Compound & Space group & System & Functional & Remark & Result & measured \\
\hline
chromium diselenide (CrSe$_2$) & - & sheet & MACE-MPA-0 (machine-learned potential) & - & average in-plane Young's modulus Y$_{2D}$ 20.42 N/m & - \\
hafnium germanate (HfGeO$_4$) & P$\bar{4}$2$_1$m, tetragonal & +2.4% biaxial strain parallel to (001) & GGA-PBEsol & - & a 4.725 Å; unit-cell parameter c 6.042 Å; mass density 7.758 g/cc; average nearest-neighbor distance 1.937 Å; minimum distance from Hf to its nearest neighbors 2.048 Å; longest Hf bond length in the first coordination shell 2.092 Å & - \\
Zr4Ti3N7 & C2/m & -2% biaxial strain in the (001) plane & MACE-MPA-0 (machine-learned potential) & - & E$_{strain}$ 12.33 meV atom⁻¹; average in-plane stress (tensile positive) -9.043 GPa & - \\
Pb4SnTe5 & I4/mmm & - & GGA-PBE & - & electron band mass 0.14 m_e & - \\
Ir$_2$PdNiGe$_4$ & Pm, monoclinic & - & GGA-PBEsol & - & average nearest-neighbor distance at the 10-coordinate Ir site 2.671 Å & - \\
Ti$_2$W$_2$CoCu$_3$ & I4mm, tetragonal & - & GGA-PBE & - & volume 14.0 Å3/atom & - \\
CdZnS2 & Cm & +1% uniaxial strain along [001], other dimensions held & GGA-PBEsol & - & electron band mass 0.14 m_e & - \\
beta-magnesium arsenide & P$\bar{3}$m1, trigonal & - & WC & - & volume 21.1 Å3/atom & Mg3As2 (Pn-3m): volume 22.70 Å³/atom (diffraction) \\
W2MoS4Se2 & - & sheet & GGA-PBEsol & - & electron band mass 0.44 m_e & - \\
In$_2$Ga$_3$Al$_3$N$_8$ & Pm, monoclinic & +0.5% biaxial strain parallel to (100) & GGA-PBEsol & - & a 7.665 Å; lattice constant b 3.246 Å; unit-cell parameter c 7.762 Å; mass density 5.443 g/cc; average nearest-neighbor distance 1.939 Å; minimum distance from In to its nearest neighbors 2.090 Å & - \\
InAl$_2$Sb$_3$ & P3m1, trigonal & - & WC & - & calculated energy gap 0.69 eV & - \\
In2GaP3 & Imm2 & -1.6% uniaxial strain along [010] & GGA-PBEsol & - & longest In bond length in the first coordination shell 2.536 Å; mean transverse strain ε$_{trans}$ 0.420 % & - \\
Sn4S5Se3 & P3m1 & +1% biaxial strain in the (0001) plane & PET-OMat-S+D3(BJ) (machine-learned potential) & - & E$_{strain}$ 1.904 meV atom⁻¹; average in-plane stress (tensile positive) 1.298 GPa & - \\
PtZrSSe$_3$ & - & sheet, isotropic in-plane strain of -1.5% & HSE06@PBE & - & calculated energy gap 1.09 eV & - \\
Au$_2$InAs & Pmn2$_1$, orthorhombic & - & DFT-LDA & - & formation energy per atom -0.04 eV/atom & - \\
Ag$_2$PbGeSe$_4$ & Ama2, orthorhombic & - & r²SCAN & - & formation energy per atom -0.35 eV/atom & - \\
YScAlN3 & P3m1 & - & r²SCAN & - & volume 11.4 Å3/atom & - \\
ZrTiSnSe$_6$ & - & sheet, isotropic in-plane strain of -1.2% & GGA-PBE & - & electron affinity 5.35 eV & - \\
θ-Al2O3 & C2/m & -1.2% uniaxial strain along [001] & MACE-MPA-0 (machine-learned potential) & - & volume 9.6 Å3/atom & unstrained Al2O3 (C2/m): volume 9.37 Å³/atom (diffraction) \\
rhombohedral Bi2Se3 & R-3m & +1% biaxial strain in the (0001) plane & DFT-LDA & - & E$_{strain}$ 1.554 meV atom⁻¹; average in-plane stress (tensile positive) 0.905 GPa & - \\
NaLiMg$_2$F$_6$ & Amm2, orthorhombic & under 5 GPa pressure & MS2 & - & calculated energy gap 8.04 eV & - \\
TiNb$_3$Si$_2$C$_6$ & P3m1, trigonal & - & GGA-PBE & - & formation energy per atom -0.04 eV/atom & - \\
nitratine (sodium nitrate) & - & under uniaxial strain of +1% in the [11$\bar{2}$0] direction & GGA-PBE & - & electron band mass 2.42 m_e & - \\
alpha-beryllia & - & ε$_{biax}$ = +2.4% in the (10$\bar{1}$0) plane, all other strains zero & revPBE+D3(BJ) & doubtful; without LO-TO splitting & highest phonon wavenumber at q = 0 (without LO–TO splitting) 936 1/cm & unstrained BeO (bromellite, P63mc): highest zone-centre phonon 1097 cm⁻¹ (Raman) \\